{"compound": "LuAlO3", "space_group": "Pnma", "method": "r²SCAN+U ΔSCF, scaled to measurement", "estimated energy of the first Ce³⁺ 4f–5d absorption band [eV]": 4.16}
{"compound": "orthorhombic Y₃AlO₆", "space_group": "Cmc2₁", "method": "r²SCAN+U ΔSCF, scaled to measurement", "estimated energy of the first Ce³⁺ 4f–5d absorption band [eV]": 3.02}
{"compound": "tetragonal LiSrMgGaS₄", "space_group": "I4̄", "method": "r²SCAN+U ΔSCF, scaled to measurement", "estimated energy of the first Ce³⁺ 4f–5d absorption band [eV]": 3.17}
{"compound": "cubic GdAlF₆", "space_group": "Fm3̄m", "method": "r²SCAN+U ΔSCF, scaled to measurement", "estimated energy of the first Ce³⁺ 4f–5d absorption band [eV]": 4.53}
{"compound": "CaSc2O4", "space_group": "Pnma", "method": "r²SCAN+U ΔSCF, scaled to measurement", "estimated energy of the first Ce³⁺ 4f–5d absorption band [eV]": 2.67}
{"compound": "Gd2GeB2O8", "space_group": "P21/c", "method": "r²SCAN+U ΔSCF, scaled to measurement", "estimated energy of the first Ce³⁺ 4f–5d absorption band [eV]": 3.55}
{"compound": "tetragonal Sr₂GaTaO₆", "space_group": "I4/m", "method": "r²SCAN+U ΔSCF, scaled to measurement", "estimated energy of the first Ce³⁺ 4f–5d absorption band [eV]": 3.98}
{"compound": "Tl3GdI6", "space_group": "P21/c", "method": "PBEsol ΔSCF, scaled to measurement", "estimated energy of the first Ce³⁺ 4f–5d absorption band [eV]": 3.27}